Relaxed structures from a DFT study of Rh on Te's site in TeO2 (P41212)

They can include metastable forms and reference structures, such as a clean host or a free molecule. Learned potentials proposed many of the starting structures, and made any amorphous part.

A periodic cell (O32RhTe15, charge -3), relaxed in DD-RSH-CAM with forces of up to 0.17 eV/Å left:
48
Lattice="-9.6885 0 0 0 -9.6885 0 -4.8443 -4.8443 7.7035" pbc="T T T"
Rh -9.065 -9.045 0.029
Te -4.693 -4.688 0.009
Te -9.606 -4.622 0.004
O -7.863 -0.984 0.531
O -3.13 -5.999 0.559
O -3.058 -1.142 0.599
O -8.252 -5.939 0.702
O -9.066 -3.429 1.317
O -4.151 -8.421 1.358
O -4.133 -3.557 1.355
O -9.451 -8.37 1.93
Te -7.879 -7.361 1.864
Te -2.552 -7.157 1.89
Te -7.488 -2.15 1.873
Te -2.547 -2.235 1.993
O -10.873 -5.609 2.423
O -6.032 -5.584 2.357
O -6.121 -10.355 2.478
O -11.11 -10.419 2.643
O -3.788 -11.463 3.299
O -8.588 -11.37 3.288
O -3.607 -6.611 3.301
O -8.486 -6.505 3.467
Te -4.999 -5.068 3.75
Te -9.828 -5.027 3.842
Te -5.001 -9.854 3.852
Te -9.911 -9.861 3.965
O -11.351 -3.642 4.206
O -6.617 -8.652 4.406
O -11.465 -8.479 4.416
O -6.513 -3.753 4.431
O -5.559 -6.278 5.066
O -5.493 -10.983 5.223
O -10.445 -10.924 5.336
O -10.453 -6.047 5.264
Te -7.078 -7.397 5.696
Te -12.146 -12.663 5.779
Te -6.991 -12.327 5.831
Te -12.008 -7.401 5.81
O -13.187 -4.527 5.846
O -13.284 -8.992 6.338
O -8.425 -8.97 6.348
O -8.282 -4.211 6.38
O -10.795 -13.089 7.007
O -6.005 -7.905 7.104
O -5.847 -12.689 7.2
O -10.874 -7.976 7.161
Te -9.469 -14.44 7.699

A periodic cell (O32RhTe15, charge -4, atomic moments summing to 1 μB), relaxed in DD-RSH-CAM with forces of up to 0.16 eV/Å left:
48
Lattice="-9.6885 0 0 0 -9.6885 0 -4.8443 -4.8443 7.7035" pbc="T T T"
Te -9.585 -4.683 0.01
Te -4.671 -4.677 0.043
Rh -9.015 -9.003 0.072
O -7.883 -1.276 0.465
O -3.12 -5.971 0.579
O -3.102 -1.103 0.614
O -8.203 -5.902 0.732
O -4.173 -8.387 1.326
O -9.111 -3.535 1.393
O -4.096 -3.535 1.369
Te -7.864 -7.535 1.652
Te -2.541 -7.151 1.891
Te -7.516 -2.306 1.904
O -9.496 -8.399 2.018
Te -2.542 -2.207 2.001
O -5.927 -5.464 2.323
O -10.862 -5.659 2.423
O -6.171 -10.39 2.461
O -11.156 -10.362 2.682
O -3.816 -11.464 3.29
O -8.632 -11.389 3.251
O -3.597 -6.585 3.302
O -8.482 -6.514 3.511
Te -5.058 -9.889 3.838
Te -9.719 -5.136 3.814
Te -4.96 -5.037 3.777
Te -9.904 -9.821 3.954
O -11.364 -3.497 4.115
O -6.623 -8.669 4.429
O -6.549 -3.772 4.437
O -11.425 -8.457 4.453
O -5.537 -6.275 5.061
O -5.547 -11.006 5.218
O -10.414 -10.892 5.344
O -10.486 -6.017 5.282
Te -12.059 -12.535 5.701
Te -7.064 -7.401 5.705
Te -7.123 -12.334 5.793
Te -11.986 -7.37 5.851
O -13.046 -4.424 5.913
O -8.351 -4.253 6.306
O -13.252 -8.994 6.38
O -8.399 -8.954 6.382
O -10.731 -12.961 6.983
O -5.969 -7.908 7.101
O -6.086 -12.708 7.225
O -10.831 -7.964 7.172
Te -9.52 -14.401 7.677

A periodic cell (O32RhTe15, charge -5), relaxed in DD-RSH-CAM with forces of up to 0.10 eV/Å left:
48
Lattice="-9.6885 0 0 0 -9.6885 0 -4.8443 -4.8443 7.7035" pbc="T T T"
O -7.599 -0.894 0.117
O -3.106 -5.958 0.572
O -8.31 -5.926 0.672
O -2.917 -1.033 0.652
O -4.186 -3.418 1.181
O -4.15 -8.387 1.316
O -9.209 -3.369 1.288
O -9.223 -8.402 1.692
Te -7.668 -1.8 1.781
Te -7.789 -7.241 1.918
Te -2.564 -7.083 1.919
Te -2.556 -2.27 1.968
O -6.23 -5.521 2.344
O -6.071 -10.169 2.369
O -10.934 -5.538 2.481
O -10.975 -10.702 2.77
O -3.812 -11.417 3.242
O -3.736 -6.538 3.232
O -8.537 -6.558 3.483
Te -5.135 -4.957 3.682
Te -4.975 -9.809 3.792
Te -9.878 -4.867 3.864
Te -9.706 -10.226 4.091
O -11.478 -8.272 4.235
O -8.748 -11.818 4.252
O -6.624 -8.577 4.337
O -11.303 -3.562 4.264
O -6.574 -3.732 4.439
O -5.657 -6.197 4.989
O -5.559 -10.938 5.113
O -10.46 -5.907 5.288
O -3.619 -4.575 5.54
O -10.664 -10.586 5.621
Te -7.135 -7.356 5.63
Te -12.012 -7.324 5.682
Te -12.272 -12.721 5.888
Te -7.033 -12.322 5.865
O -8.395 -9.019 6.264
O -13.294 -8.949 6.322
O -8.283 -4.227 6.366
O -10.776 -13.113 6.979
O -10.788 -7.945 6.954
O -6.029 -7.85 7.017
O -5.755 -12.776 7.104
Rh -13.822 -13.95 7.497
Te -9.64 -9.436 7.576
Te -9.467 -14.442 7.699
Te -14.48 -9.416 7.671

A periodic cell (O32RhTe15, charge -1, atomic moments summing to 1.9 μB), relaxed in DD-RSH-CAM with forces of up to 0.11 eV/Å left:
48
Lattice="-9.6885 0 0 0 -9.6885 0 -4.8443 -4.8443 7.7035" pbc="T T T"
Te -4.646 -9.534 -0.001
Te -9.542 -4.667 0.011
Te -4.665 -4.667 0.009
O -7.963 -1.023 0.483
O -3.11 -5.975 0.565
O -3.129 -1.125 0.557
O -8.144 -6.05 0.651
O -8.984 -3.507 1.344
O -4.162 -8.381 1.369
O -4.142 -3.544 1.377
O -9.094 -8.434 1.75
Te -2.577 -7.125 1.921
Te -2.58 -2.223 1.939
Te -7.492 -2.146 1.864
Te -7.595 -7.21 2.002
O -10.883 -5.606 2.442
O -11.07 -10.357 2.506
O -6.152 -10.342 2.479
O -6.148 -5.569 2.471
O -8.617 -11.363 3.25
O -3.746 -11.417 3.298
O -3.656 -6.587 3.313
O -8.506 -6.561 3.493
Te -9.893 -9.849 3.842
Te -5.027 -5.053 3.827
Te -5.025 -9.848 3.856
Te -9.846 -5.024 3.856
O -11.381 -3.636 4.212
O -6.603 -8.598 4.412
O -11.447 -8.513 4.398
O -6.512 -3.746 4.461
O -10.427 -10.984 5.21
O -5.499 -10.986 5.236
O -5.537 -6.223 5.181
O -10.466 -6.044 5.267
Te -11.968 -12.352 5.678
Te -11.984 -7.439 5.797
Te -7.072 -7.417 5.771
Te -6.972 -12.329 5.86
O -13.242 -4.25 5.962
O -13.235 -9.022 6.34
O -8.406 -8.986 6.332
O -8.316 -4.154 6.375
O -10.857 -12.944 7.038
O -5.975 -7.969 7.149
O -5.818 -12.771 7.237
O -10.841 -7.975 7.156
Rh -14.005 -14.04 7.649

A periodic cell (O32RhTe15, atomic moments summing to 2.9 μB), relaxed in DD-RSH-CAM with forces of up to 0.14 eV/Å left:
48
Lattice="-9.6885 0 0 0 -9.6885 0 -4.8443 -4.8443 7.7035" pbc="T T T"
Te -4.643 -9.54 0.005
Rh -9.13 -9.138 0.003
O -3.104 -5.977 0.543
O -8.05 -1.031 0.458
O -3.157 -1.138 0.561
O -8.078 -6.044 0.654
O -9 -3.504 1.342
O -4.16 -8.375 1.365
O -4.147 -3.572 1.385
O -9.099 -8.482 1.702
Te -7.52 -2.155 1.85
Te -2.586 -7.111 1.914
Te -2.608 -2.242 1.944
Te -7.414 -7.056 2.05
O -11.103 -10.373 2.533
O -6.172 -10.355 2.458
O -10.893 -5.601 2.451
O -6.126 -5.57 2.484
O -8.625 -11.372 3.249
O -3.778 -11.454 3.303
O -3.671 -6.57 3.308
O -8.479 -6.543 3.473
Te -5.04 -9.879 3.846
Te -9.906 -9.844 3.829
Te -9.853 -5.002 3.856
Te -4.987 -5.049 3.885
O -11.388 -3.627 4.228
O -6.603 -8.581 4.389
O -11.42 -8.514 4.396
O -6.514 -3.756 4.441
O -10.411 -10.974 5.229
O -5.524 -10.991 5.246
O -5.534 -6.22 5.194
O -10.452 -6.044 5.26
Te -11.917 -12.278 5.668
Te -11.962 -7.435 5.793
Te -7.085 -7.441 5.768
Te -6.995 -12.363 5.856
O -13.295 -4.237 6.003
O -13.218 -9.015 6.331
O -8.406 -8.988 6.311
O -8.328 -4.171 6.361
O -10.878 -12.929 7.052
O -5.974 -8 7.143
O -5.858 -12.893 7.236
O -10.825 -7.965 7.156
Te -14.381 -9.493 7.693
Te -9.507 -9.514 7.697

A periodic cell (O32RhTe15, charge -4, atomic moments summing to 0.9 μB), relaxed in HSE06 with forces of up to 0.25 eV/Å left:
48
Lattice="-9.6885 0 0 0 -9.6885 0 -4.8443 -4.8443 7.7035" pbc="T T T"
Te -9.608 -4.693 0.005
Rh -9.018 -9.012 0.055
Te -4.695 -4.702 0.051
O -7.9 -1.276 0.428
O -3.127 -6.012 0.542
O -3.09 -1.128 0.589
O -8.177 -5.921 0.691
O -4.19 -8.421 1.356
O -9.107 -3.553 1.422
O -4.086 -3.562 1.401
Te -7.821 -7.551 1.639
Te -2.526 -7.187 1.886
Te -7.494 -2.311 1.89
O -9.474 -8.41 2.021
Te -2.516 -2.228 2.007
O -5.942 -5.478 2.288
O -6.16 -10.367 2.437
O -10.846 -5.661 2.392
O -11.138 -10.352 2.668
O -3.804 -11.466 3.317
O -8.605 -11.4 3.273
O -3.589 -6.592 3.314
O -8.457 -6.52 3.55
Te -5.042 -9.86 3.84
Te -9.705 -5.12 3.812
Te -4.958 -5.019 3.753
Te -9.882 -9.808 3.97
O -11.368 -3.482 4.098
O -6.634 -8.643 4.41
O -11.416 -8.428 4.438
O -6.565 -3.736 4.397
O -5.541 -6.24 5.082
O -5.539 -10.979 5.251
O -10.478 -5.986 5.316
O -10.43 -10.885 5.382
Te -12.089 -12.519 5.702
Te -7.086 -7.373 5.722
Te -7.129 -12.315 5.8
Te -12.006 -7.343 5.86
O -13.082 -4.435 5.875
O -8.359 -4.262 6.285
O -13.271 -9 6.352
O -8.414 -8.956 6.37
O -10.765 -12.969 7.014
O -5.98 -7.895 7.139
O -6.073 -12.723 7.245
O -10.85 -7.956 7.211
Te -9.531 -14.438 7.677

A periodic cell (O32RhTe15, charge +1, atomic moments summing to 1.8 μB), relaxed in HSE06 with forces of up to 0.17 eV/Å left:
48
Lattice="-9.6885 0 0 0 -9.6885 0 -4.8443 -4.8443 7.7035" pbc="T T T"
Te -4.67 -9.524 0
Te -9.499 -4.739 0.019
O -8.178 -1.329 0.278
O -3.154 -6.02 0.533
O -3.187 -1.24 0.478
O -7.891 -6.009 0.574
O -8.941 -8.707 1.228
O -4.115 -8.454 1.436
O -4.178 -3.612 1.448
O -8.982 -3.66 1.473
Te -7.544 -2.216 1.826
Te -2.62 -2.28 1.941
Te -7.385 -7.085 2.02
Te -2.615 -7.08 1.985
O -11.065 -10.333 2.397
O -6.222 -10.3 2.436
O -11.066 -5.461 2.487
O -6.185 -5.656 2.696
O -8.647 -11.389 3.243
O -3.765 -11.436 3.329
O -8.718 -6.7 3.26
O -3.751 -6.595 3.411
Te -9.873 -9.779 3.719
Te -5.036 -9.851 3.819
Te -9.863 -5 3.845
Te -4.962 -4.964 3.985
O -11.42 -8.522 4.348
O -6.55 -3.671 4.34
O -11.314 -3.548 4.341
O -6.491 -8.362 4.408
O -10.299 -10.843 5.244
O -5.585 -10.918 5.263
O -10.426 -6.061 5.279
O -5.372 -5.827 5.635
Te -11.783 -12.097 5.744
Te -7.057 -12.33 5.821
Te -11.965 -7.429 5.782
Te -7.118 -7.448 5.911
O -13.132 -4.188 6.112
O -13.221 -9.028 6.332
O -8.372 -8.954 6.308
O -8.376 -4.185 6.295
O -5.879 -12.939 7.157
O -10.765 -12.737 7.172
O -10.804 -7.963 7.164
O -5.983 -8.035 7.273
Rh -14.249 -4.703 7.403
Te -9.528 -9.515 7.702

A periodic cell (O32RhTe15, charge -5), relaxed in r2SCAN with forces of up to 0.14 eV/Å left:
48
Lattice="-9.6885 0 0 0 -9.6885 0 -4.8443 -4.8443 7.7035" pbc="T T T"
O -7.578 -0.894 0.058
O -3.106 -6.012 0.556
O -8.229 -5.942 0.63
O -2.953 -1.107 0.592
O -4.204 -3.503 1.23
O -9.256 -3.421 1.343
O -4.155 -8.443 1.364
O -9.279 -8.38 1.704
Te -7.729 -1.78 1.791
Te -7.744 -7.281 1.912
Te -2.524 -7.151 1.924
Te -2.55 -2.322 1.96
O -6.21 -5.576 2.343
O -6.104 -10.14 2.374
O -10.916 -5.526 2.455
O -10.999 -10.633 2.722
O -3.835 -11.464 3.251
O -3.699 -6.589 3.275
O -8.514 -6.566 3.502
Te -5.092 -4.947 3.685
Te -4.958 -9.769 3.796
Te -9.833 -4.844 3.851
Te -9.704 -10.123 4.045
O -8.658 -11.737 4.162
O -11.439 -8.301 4.239
O -11.297 -3.525 4.245
O -6.652 -8.544 4.322
O -6.583 -3.703 4.407
O -5.624 -6.174 5.056
O -5.546 -10.896 5.164
O -10.427 -5.896 5.307
O -3.625 -4.556 5.517
O -10.632 -10.605 5.597
Te -12.029 -7.298 5.683
Te -7.168 -7.317 5.66
Te -12.287 -12.641 5.893
Te -7.069 -12.283 5.855
O -8.406 -9.065 6.254
O -13.318 -8.961 6.314
O -8.304 -4.268 6.333
O -10.753 -13.013 7.007
O -10.801 -7.933 6.988
O -5.776 -12.74 7.146
O -6.054 -7.856 7.065
Rh -13.809 -13.909 7.49
Te -9.676 -9.513 7.582
Te -9.515 -14.477 7.691
Te -14.515 -9.469 7.677

A periodic cell (O32RhTe15, charge -4, atomic moments summing to 0.9 μB), relaxed in r2SCAN with forces of up to 0.33 eV/Å left:
48
Lattice="-9.6885 0 0 0 -9.6885 0 -4.8443 -4.8443 7.7035" pbc="T T T"
Rh -9.017 -9.014 0.046
Te -4.714 -4.721 0.049
O -7.909 -1.259 0.425
O -3.114 -6.016 0.544
O -3.074 -1.118 0.581
O -8.144 -5.922 0.69
O -4.223 -8.417 1.363
O -9.113 -3.564 1.418
O -4.111 -3.558 1.395
Te -7.804 -7.561 1.652
Te -2.52 -7.207 1.89
Te -7.478 -2.321 1.882
O -9.489 -8.398 2.024
Te -2.498 -2.24 1.994
O -5.963 -5.481 2.302
O -6.163 -10.345 2.439
O -10.838 -5.653 2.386
O -11.133 -10.34 2.658
O -3.801 -11.477 3.306
O -8.605 -11.425 3.269
O -3.594 -6.601 3.319
O -8.446 -6.527 3.559
Te -5.023 -9.84 3.839
Te -9.69 -5.104 3.812
Te -4.955 -5.002 3.756
Te -9.867 -9.801 3.967
O -11.374 -3.485 4.089
O -6.643 -8.632 4.416
O -11.426 -8.428 4.428
O -6.592 -3.732 4.4
O -5.52 -6.227 5.105
O -5.517 -10.979 5.248
O -10.466 -5.982 5.322
O -10.426 -10.895 5.378
Te -12.11 -12.509 5.699
Te -7.093 -7.355 5.736
Te -7.143 -12.297 5.809
Te -12.029 -7.335 5.853
O -13.068 -4.461 5.872
O -13.267 -9.029 6.342
O -8.371 -4.267 6.29
O -8.408 -8.979 6.376
O -10.777 -12.943 7.021
O -5.966 -7.881 7.146
O -6.054 -12.731 7.245
O -10.856 -7.943 7.206
Te -9.557 -14.45 7.682
Te -14.461 -9.562 7.702
